When magnesium oxide (Fm-3m) (external pressure of 3 GPa) is calculated with PBE, the volume is 9.4 Å³ per atom. Measurements on MgO (Fm-3m) at ambient pressure find a volume of 9.35 Å³/atom (300 K, diffraction).